compound & symmetry & case & method & remark & calculated E$_{g}$ [eV] & expt. \\
\hline
W$_{2}$CrS$_{4}$Se$_{2}$ & P3m1, trigonal & - & rev-vdW-DF2 & - & 0.65 & - \\
Nb12WO33 & C2 & +1% biaxial strain in the (100) plane, other dimensions held & HSE06 & - & 3.45 & - \\
Fe$_{2}$PtPd$_{3}$Ir$_{2}$ & Pmmm, orthorhombic & - & vdW-DF-C09 & - & 0.00 & - \\
TiAu$_{2}$ & I4/mmm, tetragonal & +1.5% biaxial (110) strain at constant perpendicular cell length & SOGGA & - & 0.00 & - \\
NpNi2Ge2 & I4/mmm & - & HSE06 & not the ground state & 0.00 & - \\
C$_{18}$H$_{14}$O$_{2}$Se$_{2}$ & P-1, triclinic & +3% biaxial (001) strain at constant perpendicular cell length & AK13 & - & 1.25 & - \\
HgMgS2 & R3m & - & GW (G0W0 from PBEsol) & - & 1.46 & - \\
C8H6I4 & P-1 & - & HSE06+D3(BJ) & - & 3.34 & - \\
cubic perovskite YRh$_{3}$B & - & - & HSE06 & - & 0.00 & band gap = 0 eV (a metal, no gap) \\
LuNiGa$_{5}$ & P4/mmm, tetragonal & biaxially strained by +4.5% in the (001) plane & HSE06 & - & 0.00 & - \\
NaLiZnS2 & Cm & on the lattice of NaLiMnS2 & HSE06 & - & 2.85 & unstrained NaLiZnS2 (alloy, P-3m1): band gap = 3.41 eV (UV-Vis transmission) \\
Ba$_{2}$Y$_{2}$O$_{5}$ & C2/m, monoclinic & - & HSE06 & - & 4.37 & - \\
Lu$_{2}$SnTe & I-42d, tetragonal & - & MS2 & - & 0.35 & - \\
In$_{3}$AlP$_{2}$Sb$_{2}$ & P3m1, trigonal & - & PBEsol+D3 & - & 0.00 & - \\
PdCu$_{4}$ & Immm, orthorhombic & - & WC & - & 0.00 & - \\
CuAgIrBr$_{6}$ & R3, rhombohedral & biaxially strained by +1.2% in the (0001) plane & HSE06+D3(BJ) & - & 0.00 & - \\
Ag$_{2}$HfWO$_{6}$ & Fm-3m, cubic & - & TASK & - & 2.62 & - \\
NaTlZn2P2 & P-3m1 & - & B3LYP & - & 1.52 & - \\
C28H20F4N6 & P21/m & at 3 GPa & HISS & - & 0.25 & C28H20F4N6 (P21/m) at ambient pressure: optical gap = 0.81 eV (optical charge-transfer band) \\
Ga4 S2 Se1 Te1 & - & two-dimensional structure, uniaxial ε = -1.5% along the shortest lattice translation & HSE06+D3(BJ) & - & 2.27 & - \\
In$_{7}$Te$_{10}$ & R32, rhombohedral & P = 4.5 GPa & HSE06 & - & 1.57 & - \\
Zr$_{5}$In$_{2}$Sn & I4/mmm, tetragonal & - & r2SCAN & - & 0.00 & - \\
Ti$_{4}$Ru$_{6}$Bi$_{2}$SbAs & Cm, monoclinic & biaxially strained by -3% in the (001) plane & PBEsol & doubtful: the gap is so narrow that the bands may be crossed or inverted & 0.04 & - \\
C$_{8}$H$_{32}$B$_{6}$CrO$_{2}$ & P2$_{1}$/c, monoclinic & - & HSE06 & not the ground state; doubtful: the run may have ended in a false, metastable or unconverged electronic or spin state & 3.34 & - \\
AuAlS$_{2}$ & P4$_{2}$/m, tetragonal & - & HSE06 & - & 4.51 & - \\
SrCo$_{2}$NiF$_{8}$ & P2/m, monoclinic & - & HSE06 & not the ground state & 4.64 & - \\
C$_{18}$H$_{16}$S$_{2}$ & P2$_{1}$/c, monoclinic & P = 3 GPa & rVV10 & doubtful: the cell isn't fully relaxed & 2.35 & - \\
carbon ditelluride & P4$_{1}$2$_{1}$2, tetragonal & P = 2 GPa & HISS & - & 0.56 & - \\
ScS2 & C2/m & - & TASK & - & 2.06 & - \\
MnCu2Ga & P4/mmm & - & HSE06 & not the ground state & 0.00 & - \\
ZrTaGaC & P3m1, trigonal & - & HSE06 & - & 0.00 & - \\
sigma-Ta$_{2}$Al & P4$_{2}$/mnm, tetragonal & +3.6% biaxial (110) strain at constant perpendicular cell length & N12 & - & 0.00 & unstrained Ta2Al (P42/mnm): band gap = 0 eV (metallic, no gap) \\